Simulation summary

[EAM (force field)] Ni3Ti2 (space group I4/mmm) (remark: doubtful: it relaxed to a cell whose proportions differ from the given one's by over 8%): elastic stiffness constant C44 = 89.53 GPa, highest phonon frequency at q = 0 for the cell used in the calculation = 279.2 1/cm, isotropic Poisson ratio (VRH) = 0.358
[HISS] TaZrSiGe3 (space group Pmm2), 1/1 superlattice: atomic volume = 16.4 Å3/atom
[PET-OMAD-S (machine-learned potential)] AuAgV (space group C2/m), 2/2 superlattice: bulk modulus B0 = 131 GPa
[DFT-r2SCAN] Au3InSb (space group Pmmn): atomic volume = 21.4 Å3/atom
[DFT-r2SCAN] Nb4Co4InGa (space group Pmc21), 2 + 2 superlattice: atomic volume = 14.7 Å3/atom
[DFT-PBEsol] Zn2FeMnZr4 (space group Pmma), 2/2 superlattice: calculated energy gap = 0.00 eV
[SCAN+rVV10] wolframite-type manganese molybdate (remark: not the ground state; doubtful: it includes the strain energy of another functional's geometry): formation enthalpy = -2.24 eV/atom [measured: MnMoO4 (C2/m): formation enthalpy = -1190 kJ/mol (298 K, thermochemical tables)]
[PBEsol+D3(BJ)] SiS2 (silicon disulfide), two-dimensional structure, 180°-twisted bilayer with S directly above non-interfacial S: interlayer binding energy of the bilayer = 0.505 J/m²
[DFT-HSE06] AgRbC2 (space group P4_2/mmc): calculated energy gap = 3.80 eV
[TM] Cu3C (space group R-3c): average DOS within approximately ±0.4 eV of the Fermi level = 0.497 states/eV per atom
[DFT-r2SCAN] Cu6SiGe (space group Pmm2), 1/1 superlattice: average DOS within approximately ±0.4 eV of the Fermi level = 0.258 states/eV per atom
[DFT-PBEsol] C15 TaV2 (space group Fd-3m): average DOS within approximately ±0.4 eV of the Fermi level = 1.312 states/eV per atom, isotropic shear modulus μ (Hill approximation) = 40.01 GPa, Young's modulus (Voigt–Reuss–Hill average) = 112.9 GPa, elastic stiffness constant C11 = 276.5 GPa, elastic stiffness constant C12 = 179.4 GPa, elastic stiffness constant C44 = 35.15 GPa [measured: shear modulus = 47.8 GPa (10 K, resonant ultrasound spectroscopy); TaV2 (alloy, Im-3m): Young's modulus = 143.8 GPa (295 K, resonant ultrasound spectroscopy)]
[DFT-PBEsol] Ni2Co2PtHf (space group Imm2), 1/1 superlattice: formation enthalpy = -0.43 eV/atom
[DFT-r2SCAN] inverse Heusler CoFe2Ge: index of refraction n for 589 nm light = 3.229, index of refraction n for 193 nm light = 2.112, imaginary part of the refractive index at 193 nm = 2.009
[DFT-r2SCAN] YCaSeS (space group P4/mmm), 1/1 superlattice: average DOS within approximately ±0.4 eV of the Fermi level = 0.298 states/eV per atom
[DFT-PBEsol] hexagonal dichromium nitride: average DOS within approximately ±0.4 eV of the Fermi level = 1.046 states/eV per atom
[DFT-r2SCAN] Pd2Ru2YGd (space group Pmma), 2/2 superlattice: average DOS within approximately ±0.4 eV of the Fermi level = 0.652 states/eV per atom, spin polarization P close to the Fermi level = 3.11 %, largest local magnetic moment (spin contribution) = 6.861 μ_B
[optB88-vdW] CuCoTi (space group Cmcm): average DOS within approximately ±0.4 eV of the Fermi level = 0.517 states/eV per atom
[DFT-r2SCAN] Cu3Ag3Al2 (space group P21/m), 2 + 2 superlattice: average bond length from Cu to its 12 closest atoms = 2.684 angstrom, average bond length from Ag to its 12 closest atoms = 2.790 angstrom
[MS-B86bl] Ti6TeS (space group Amm2), 1/1 superlattice (remark: doubtful: it includes the strain energy of another functional's geometry): formation enthalpy = -0.56 eV/atom
[DFT-r2SCAN] CuPdTi2Hf2 (space group Cmm2), 2/2 superlattice: formation enthalpy = -0.29 eV/atom
[DFT-PBEsol] 3R-copper indium oxide (remark: doubtful): hole effective mass (harmonic mean over directions) = 3.083 mₑ
[DFT-r2SCAN] RuV3 (space group Cmcm): density = 7.982 g/cc, average nearest-neighbor distance ⟨dNN⟩ = 2.544 angstrom, a-axis lattice constant = 5.976 angstrom, cell length b = 8.401 angstrom, cell parameter along the c axis = 4.208 angstrom, average bond length from V to its 8 closest atoms = 2.577 angstrom
[DFT-HSE06] TaTiW2 (space group P4/mmm), 1 + 1 superlattice: calculated energy gap = 0.00 eV